Computed values

Ir4PtCu [#38] by r2SCAN+SOC => volume per atom 14.1 Å³ per atom
rock-salt yttrium monosulfide [#225] by PBEsol => volume per atom 20.3 Å³ per atom; vs experiment: volume = 20.65 Å³/atom (diffraction)